Q: What does DFT-HSE06 give for CaF4Hg (P4/mmm)?
A: The calculated energy band gap is 4.44 eV.

Task: estimate the DFT-PBEsol result for Tl3VO4 (thallium(I) orthovanadate) (Imm2).
Answer: calculated energy band gap 2.32 eV

Task: estimate the DFT-HSE06 result for TcP3 (P21/m).
Answer: calculated energy band gap 0.00 eV

In the lab, AlCaSi (P-6m2) shows a band gap of 0 eV (a metal, no gap).
Task: estimate the DFT-PBE result for 1H-AlCaSi.
Answer: calculated energy band gap 0.00 eV

Task: estimate the DFT-HSE06 result for BaCaSn (Pnma).
Answer: calculated energy band gap 0.61 eV

Task: estimate the DFT-HSE06 result for N2SnSr (R-3m).
Answer: calculated energy band gap 2.29 eV

Q: What does r2SCAN+U give for NaMnF5 (P21)?
A: The calculated energy band gap is 3.00 eV.

Task: estimate the DD-r2SCANH with spin-orbit coupling result for KAuO2 (potassium aurate(III)) (Cmcm).
Answer: calculated energy band gap 4.63 eV

Q: What does r2SCANh give for half-Heusler LiMgSb (F-43m)?
A: The calculated energy band gap is 1.91 eV.

Task: estimate the DFT-HSE06 result for CsAuTe (Pmma).
Answer: calculated energy band gap 1.82 eV

In the lab, MnCN2 (R-3m) shows a band gap of 3.4 eV (powder, 295 K, N K-edge X-ray emission and absorption).
Task: estimate the DFT-HSE06 result for MnCN2 (manganese(II) carbodiimide) (Pnnm).
Answer: calculated energy band gap 3.09 eV

Task: estimate the DFT-HSE06 result for NaAgF4 (C2/m).
Answer: calculated energy band gap 3.30 eV

Q: What does r2SCAN+U+rVV10 give for I6MnNb (R3)?
A: The calculated energy band gap is 0.05 eV.

Task: estimate the r2SCAN+rVV10 result for KLaO6Tc2 (P4/mmm).
Answer: calculated energy band gap 1.41 eV

Q: What does DFT-r2SCAN give for MnRb4Se3 (P63/mmc)?
A: The calculated energy band gap is 1.04 eV.

Task: estimate the r2SCAN+D4 result for BiCdO3 (R3) (no spin).
Answer: calculated energy band gap 1.17 eV